rigid-ion Morse (force field) run on Ba3 O9 Sn2 Zr1 (P4/mmm, tetragonal), at 3 gigapascals finished: V/N = 14 Å³ per atom
GFN1-xTB (tight binding) run on TaW3Se8 (P-6m2), -1% uniaxial strain along [11-20] finished: V/N = 19 Å³ per atom
PET-OMat-S (machine-learned potential) run on Au1 H6 Li1 Rb2 (I4/mmm, tetragonal), uniaxial strain ε = -0.5% along [100] finished: V/N = 17 Å³ per atom
r2SCAN run on Al1 Ga6 N1 Sb6 (Imm2, orthorhombic) finished: V/N = 26 Å³ per atom
r2SCAN run on Mg2 Sc1 Zn1 (I4/mmm, tetragonal) finished: V/N = 20 Å³ per atom
SevenNet-0 (machine-learned potential) run on Ba1 Se3 Y2 (P-3m1, trigonal), P3m1 chemical order, 17% hetero-pairs finished: V/N = 28 Å³ per atom
PBEsol run on Gd2 In1 Pd6 (P-3m1, trigonal) finished: V/N = 19 Å³ per atom
SG4 run on K1 Se2 V1 (P63/mmc, hexagonal) finished: V/N = 21 Å³ per atom
rev-vdW-DF2 run on Hf1 Pt2 S2 Se4 (P3m1, trigonal), at 1 gigapascals finished: V/N = 21 Å³ per atom
r2SCAN+D3(BJ) run on F6 N1 O2 Pt1 (Cmmm, orthorhombic) finished: V/N = 12 Å³ per atom
r2SCAN+D3(BJ)-ATM run on Ge2 Mo1 Nb2 (P4/mbm, tetragonal) finished: V/N = 16 Å³ per atom
HSE06 run on Ba2TaO4 (I4/mmm), -0.8% uniaxial strain along [001] finished: V/N = 16 Å³ per atom
PBEsol run on H2 La2 S1 Te1 (P-3m1, trigonal), uniaxial strain ε = +2% along [1-100] finished: V/N = 20 Å³ per atom
r2SCAN run on C2 Ga1 Ge1 W4 (P-6m2, hexagonal) finished: V/N = 13 Å³ per atom
r2SCAN+rVV10 run on Mo1 Pt3 Se5 Te3 (P3m1, trigonal) finished: V/N = 23 Å³ per atom
EAM (force field) run on Ag2 Co3 Cu2 (Cm, monoclinic), at 10 gigapascals finished: V/N = 12 Å³ per atom
MACE-MPA-0+D3(BJ) (machine-learned potential) run on Sn4TeS7 (P3m1), +3% biaxial strain in the (0001) plane finished: V/N = 24 Å³ per atom
vdW-DF3-opt1 run on In1 Pd3 (Pm-3m, cubic), uniaxial strain ε = +1.6% along [111] finished: V/N = 16 Å³ per atom
SG4 run on Nb2 O8 Pb3 (R-3m, rhombohedral) finished: V/N = 16 Å³ per atom
MACE-MPA-0 (machine-learned potential) run on Be3 Cd5 S7 Te1 (Cm, monoclinic), uniaxial strain ε = -1% along [010] finished: V/N = 22 Å³ per atom
SOGGA run on Al11 Cr4 (P-1, triclinic) (remark: doubtful: the cell's symmetry or starting geometry may have kept it from a lower structure) finished: V/N = 14 Å³ per atom
MS0 run on Mo1 Zr7 (P4/mmm, tetragonal) finished: V/N = 22 Å³ per atom
r2SCAN run on Ba4 Sb5 Sn2 (P2/m, monoclinic) finished: V/N = 36 Å³ per atom
EAM (force field) run on MoPt4Ni3 (I4/mmm), at 4.5 GPa finished: V/N = 13 Å³ per atom
HSE06 run on B2 Ca1 O4 (I4/m, tetragonal) finished: V/N = 10 Å³ per atom; vs measured: B2 Ca1 O4 (Pccn): volume = 10.35 Å³/atom (diffraction)
PET-MAD-S 1.6+D3(BJ) (machine-learned potential) run on C5H5FIN (P21/m) (remark: doubtful: it relaxed to a cell whose proportions differ from the given one's by over 8%) finished: V/N = 14 Å³ per atom
SevenNet-0 (machine-learned potential) run on Ca2 La1 O6 Ru1 (C2/m, monoclinic) finished: V/N = 14 Å³ per atom
HSE06 run on Ba1 Cl2 Hg1 O2 Pb1 (Cm, monoclinic) finished: V/N = 24 Å³ per atom
PBEsol run on ilmenite-type ZnSnO3, uniaxial strain ε = -2% along [0001] finished: V/N = 11 Å³ per atom
PET-OMAD-S (machine-learned potential) run on C3Si3N8 (P-6) finished: V/N = 8 Å³ per atom
r2SCAN run on Cl6 Cu1 Na2 Sn1 (R3, rhombohedral), at 2 gigapascals finished: V/N = 23 Å³ per atom
B3LYP run on ordered CsLaTe0.5Se1.5 (P3m1, trigonal) finished: V/N = 40 Å³ per atom